Simulation summary

compound, symmetry, case, method, remark, result, lab value
rhombohedral In7PAs6, R3, -, HSE06, -, theoretical band-gap energy 0.59 eV, -
orthorhombic In2AlSb3, Imm2, with the lattice vectors of Ga2AlSb3, PBE, doubtful, average electron effective mass 0.30 mₑ, -
rocksalt calcium monoselenide, Fm-3m, -, PBEsol, -, volume per atom 25.4 Å3/atom, -
rhombohedral ScB4P5, R3m, -, PET-OMat-S (machine-learned potential), -, lowest optical phonon frequency at Γ (imaginary shown as negative) -72.36 1/cm, -
rutile hafnium(IV) oxide, -, -, PBEsol, -, B0 222 GPa, "HfO2 (PbCl2 type, Pnma): bulk modulus = 340 GPa"
trigonal HfSSe, P3m1, [1-100] axis strained uniaxially by +0.75%, PET-OMAD-S+D3(BJ) (machine-learned potential), without LO-TO splitting, highest phonon wavenumber at q = 0 (without LO–TO splitting) 306 1/cm, -
trigonal CdMg2SeTe2, P3m1, -, PET-MAD-S 1.6 (machine-learned potential), -, shear modulus (VRH average) 14.66 GPa; polycrystalline Young's modulus (Hill) 39.22 GPa; c11 63.05 GPa; c12 29.54 GPa; c13 26.88 GPa; c33 70.22 GPa, -
monoclinic CrHfCN, Cm, -, PBEsol, -, cell parameter a 5.332 Å; length of lattice vector b 3.131 Å; cell length c 5.198 Å; theoretical density 10.47 g/cm^3; nearest-neighbor distance averaged over all atoms 2.127 Å; angle between the a and c axes of the conventional cell 110.4 deg, -
monoclinic YScIn2N4, Cm, -, HSE06, -, theoretical minimum direct band gap 2.322 eV, -
trigonal Hg2SeTe, P3m1, with the lattice vectors of Cd2SeTe, SevenNet-0 (machine-learned potential), -, c44 5.24 GPa; polycrystalline Poisson's ratio ν (Hill average) 0.446; longitudinal sound velocity vl (polycrystalline) 2.482 km/s; transverse wave speed cT in a polycrystalline solid 0.776 km/s; elastic Debye temperature θD 81.93 K, -
rhombohedral Fe3Co, R-3m, "+1% strain along [11-20], no Poisson relaxation", PBE, -, ⟨vF⟩ 2.486 10⁵ m/s; largest atomic spin magnetic moment 1.779 μ_B; applied uniaxial stress (σ > 0 for tension) 2.858 GPa, -
cubic Cr4AlS8, F-43m, -, BLYP, -, DOS within ~0.4 eV of EF 0.467 states/eV per atom; spin polarization P close to the Fermi level -31.40 %; largest atomic spin magnetic moment 0.239 μ_B, -
orthorhombic YIn3N4, Cmmm, -, r2SCAN, -, volume per atom 13.1 Å3/atom, -
tetragonal CoPdSi2, P4/mmm, -, r2SCAN, -, DOS within ~0.2 eV of EF 0.591 states/eV per atom; ⟨vF⟩ 4.620 10⁵ m/s, -
WTiO4, I-4m2, -1% biaxial strain in the (001) plane, PBE, -, "DOS within ~0.2 eV of EF 0.311 states/eV per atom; strain energy 4.812 meV/atom; average in-plane normal stress (+ tensile, − compressive) -7.154 GPa", -
monoclinic GaAlO3, P21, [100] axis strained uniaxially by -0.75%, PBE, -, volume per atom 14.1 Å3/atom, -
trigonal ScGaAl2N4, P3m1, -, PBEsol, -, formation enthalpy -1.29 eV/atom, -
trigonal Mg2ZnO3, P-3m1, [1-100] axis strained uniaxially by +1.6%, MACE-MPA-0 (machine-learned potential), -, strain energy 1.793 meV/atom; applied uniaxial stress (σ > 0 for tension) 3.606 GPa, -
pyrophanite (manganese metatitanate), R-3, with the lattice vectors of ZnTiO3, mBJ, -, magnetic moment 1.00 Bohr magnetons per atom, -
orthorhombic Co5Pd, Amm2, -, MEAM (force field), -, lowest optical phonon frequency at Γ (imaginary shown as negative) 97.82 1/cm, -
trigonal Bi2TeSe, P3m1, [11-20] axis strained uniaxially by +1.5%, PET-OMAD-S+D3(BJ) (machine-learned potential), -, strain energy 0.537 meV/atom; applied uniaxial stress (σ > 0 for tension) 0.395 GPa, -
tetragonal Nb2TiN3, I4/mmm, -, PBEsol, without LO-TO splitting, highest phonon wavenumber at q = 0 (without LO–TO splitting) 594 1/cm, -
baddeleyite titanium(IV) oxide, -, -, r2SCAN, -, volume per atom 9.7 Å3/atom, volume = 8.68 Å³/atom (diffraction)
rutile FeF2, P42/mnm, +0.5% uniaxial strain along [001], PBE, -, average transverse strain -0.202 %, -